Simulation summary

Na2InGaH4 [Amm2] (+2.4% uniaxial strain along [001], other dimensions held) was studied in DSH, where its computed band gap equals 1.86 eV.
Within mBEEF, GeSn9 [R3m] (+3% biaxial strain in the (0001) plane, other dimensions held) is found to have a computed band gap of 0.00 eV.
C3BrN [P2_1/m] (1 GPa) was studied in DD-r2SCANH, where its computed band gap equals 5.95 eV.
Within PBE0, SrRu2O6 [P-31m] (-4.5% biaxial strain in the (0001) plane) (remark: doubtful) is found to have a computed band gap of 0.96 eV. When unstrained SrRu2O6 (P-31m) is measured, the band gap is 0.4 eV (single crystal, 10 K, Ru L3 RIXS).
Sn2Si3C4Ge [R3m] (6 GPa) was studied in HSEsol, where its computed band gap equals 0.00 eV.
Within TPSS, Sb2Te3 [Fdd2] is found to have a computed band gap of 0.15 eV. Experimentally, Sb2Te3 (rhombohedral, R-3m) has a band gap of 0.3 eV.
Within HSE, Rb2AgAsF6 [Fm-3m] (on the lattice of Rb2NaAsF6) is found to have a computed band gap of 3.64 eV.
Al7As5Sb2 [R3m] (3 GPa) was studied in HSE, where its computed band gap equals 1.04 eV.
In4NPAs2 [R3m] (+2% uniaxial strain parallel to [1-100]) was studied in HISS, where its computed band gap equals 0.00 eV.
Sr2RuGa [R3m] (at 1.5 GPa) was studied in HSEsol, where its computed band gap equals 0.00 eV.
Within HISS, cinnabar (HgS) [P3221] (+2.25% shear strain between [0001] and [1-100]) is found to have a computed band gap of 2.98 eV. Measurements on unstrained HgS (P3121) find a band gap of 2.1 eV (red form).
GaAl3BP5 [R3m] (ε_biax = -1% in the (0001) plane) was studied in DD-PBE0, where its computed band gap equals 1.70 eV.
Within r2SCAN+rVV10, FrMnBr2Cl [Cmcm] (remark: not the ground state) is found to have a computed band gap of 2.20 eV.
SiSSe [C2/m] was studied in HSE06+D3(BJ), where its computed band gap equals 3.18 eV.
Sc3Al [Pm-3m] was studied in HSE, where its computed band gap equals 0.00 eV.
Sc2ZnAl [P4/mmm] (ε_biax = +3% in the (110) plane) was studied in GGA-PBEsol, where its computed band gap equals 0.00 eV.